Simulation summary

tetragonal PbSi<sub>4</sub>C<sub>5</sub> (space group I-4); r²SCAN; theoretical bandgap: 2.30 eV
monoclinic KSiH<sub>3</sub> (space group P2<sub>1</sub>/m), on the lattice of RbSiH3; WC; theoretical bandgap: 2.13 eV
Sr2IrGaN (space group P4/mmm); optB88-vdW; theoretical bandgap: 0.00 eV
orthorhombic Cd<sub>2</sub>STe (space group Pmn2<sub>1</sub>); HSE; theoretical bandgap: 1.26 eV
hexagonal Be (space group P6<sub>3</sub>/mmc); GGA-PBEsol; theoretical bandgap: 0.00 eV [measured: band gap = 0 eV (a metal, no gap)]
orthorhombic VHf<sub>3</sub>N<sub>4</sub> (space group Pmmm); HSE; theoretical bandgap: 0.00 eV
cubic Ir<sub>2</sub>HfAl (space group Fm-3m); rev-vdW-DF2; theoretical bandgap: 0.00 eV
cubic SnSc<sub>3</sub>O (space group Pm-3m), on the lattice of La3SnO; LDA; theoretical bandgap: 0.00 eV
tetragonal Ta<sub>2</sub>SiP (space group P4mm); r²SCAN; theoretical bandgap: 0.00 eV
Ga2AlB2N5 (space group Imm2), at 6 GPa; LDA; theoretical bandgap: 2.94 eV
fluorite-type CoSi<sub>2</sub>, -2% uniaxial strain along [111]; HSE; theoretical bandgap: 0.00 eV
Mg6HgSe3Te4 (space group R3m); GGA-PBEsol; theoretical bandgap: 0.78 eV
Cs2WO2S2 (space group C2/c), -2.25% biaxial strain in the (001) plane; HSE; theoretical bandgap: 3.62 eV
cubic SnZrRa<sub>2</sub>O<sub>6</sub> (space group Fm-3m); HSE; theoretical bandgap: 5.61 eV
orthorhombic HgF<sub>2</sub> (space group Pnma), +3% uniaxial strain along [100]; GGA-PBEsol; theoretical bandgap: 0.65 eV
tetragonal InTlSeBr<sub>6</sub> (space group I-4); revM06 (remark: doubtful: the step to a band edge, which was taken from another method's bands, may not hold here); theoretical bandgap: 3.78 eV